When the (001) surface of NbW3Mo2 (Imma) (9.0 Å film) is calculated with DFT-HSE06, the calculated electronic band gap is 0.00 eV.
We ran PBEsol+DMFT on the (1 0 0) surface of CoHf2Sn (P2_1/m, No. 11) (16.3 Å thin film) and found that its calculated electronic band gap is 0.00 eV.
We ran DFT-PBEsol on a (110) thin film of CaP3 (thickness ~11 Å, As replacing the outermost P atoms) and found that its calculated electronic band gap is 0.00 eV.
We ran DFT-HSE06 on PbVAsO6 (P312) and found that its calculated electronic band gap is 1.60 eV.
When Co2IrMo2Si4 (Cm, No. 8) is calculated with DFT-r2SCAN, the calculated electronic band gap is 0.00 eV.
We ran DFT-HSE06 on the (1 0 0) surface of Au3In2Pd (C2/m, No. 12) (5.9 Å thin film) and found that its calculated electronic band gap is 0.00 eV.
We ran DFT-HSE06 on the (100) surface of MgCdZn2O4 (I-4m2) (6.6 Å film) and found that its calculated electronic band gap is 1.99 eV.
We ran HSE12s on orthorhombic Br3CsPb (Pnma, No. 62) and found that its calculated electronic band gap is 3.71 eV.
We ran r2SCAN+SOC on the (1 0 1) surface of Al4Ru5W (P4/mmm, No. 123) (11.7 Å thin film) and found that its calculated electronic band gap is 0.00 eV.
When the (100) surface of SrCuSeF (P4/nmm) (4.0 Å film) is calculated with DFT-HSE06, the calculated electronic band gap is 1.87 eV. Experimentally, SrCuSeF (P4/nmm) has a band gap of 2.8 eV (film, UV-vis-NIR optical transmission).
When the (1 1 0) surface of Co3MoW2 (Pmm2, No. 25) (4.3 Å thin film) is calculated with DFT-HSE06, the calculated electronic band gap is 0.00 eV.
We ran DFT-HSE06 on the (1 1 0) surface of Al3Pd7 (C2/m, No. 12) (3.9 Å thin film) and found that its calculated electronic band gap is 0.00 eV.